{"compound": "D022 TiAl3", "method": "GGA-PBEsol", "volume [Å³ per atom]": 15.6}
{"compound": "C40 TaSi2", "space_group": "P6422", "system": "+0.75% biaxial strain in the (0001) plane", "measured": "unstrained TaSi2 (P6422): volume = 14.47 Å³/atom (diffraction)", "method": "CHGNet 0.3.0 (machine-learned potential)", "volume [Å³ per atom]": 14.8}
{"compound": "L10 AuCu", "system": "+0.8% uniaxial strain along [110]", "measured": "unstrained AuCu (P4/mmm): volume = 14.39 Å³/atom (diffraction)", "method": "PET-MAD-S 1.6 (machine-learned potential)", "volume [Å³ per atom]": 14.6}
{"compound": "Ca2TaSnO6", "space_group": "R3, No. 146", "method": "MACE-MPA-0 (machine-learned potential)", "volume [Å³ per atom]": 14.2}
{"compound": "Cd4HgO5", "space_group": "C2/m", "method": "AM05", "volume [Å³ per atom]": 13.3}
{"compound": "TiZrNiSi3", "space_group": "Amm2, No. 38", "method": "GGA-PBEsol", "volume [Å³ per atom]": 14.8}
{"compound": "HfRhP", "space_group": "Pnma, No. 62", "method": "GGA-PBEsol", "volume [Å³ per atom]": 14.7}
{"compound": "Mo2RhNi8", "space_group": "C2/m", "method": "r²SCAN", "volume [Å³ per atom]": 11.6}
{"compound": "ordered Hf0.75Ti0.25O2", "space_group": "R-3m, No. 166", "method": "GGA-PBEsol", "volume [Å³ per atom]": 10.2}
{"compound": "TiMoS2Se2", "space_group": "P3m1, No. 156", "method": "r2SCAN+D3(BJ)", "volume [Å³ per atom]": 19.8}
{"compound": "CuSnBi", "space_group": "R-3m, No. 166", "system": "at 6 GPa", "method": "LDA", "volume [Å³ per atom]": 21.6}
{"compound": "Ag4Sb", "space_group": "C2/m", "method": "r2SCAN+SOC", "volume [Å³ per atom]": 19.0}